First-principles data

According to r²SCAN+D4, AlV4S8 [F-43m] has an a-axis lattice constant of 9.657 angstrom. In experiments on AlV4S8 (F-43m), a = 9.688 Å (single crystal, single-crystal X-ray diffraction).
At the optB86b-vdW level, Co3Al2Si3O12 [Ia-3d] shows an a-axis lattice constant of 11.478 angstrom. As measured, Co3Al2Si3O12 (Ia-3d) has a = 11.459 Å (diffraction).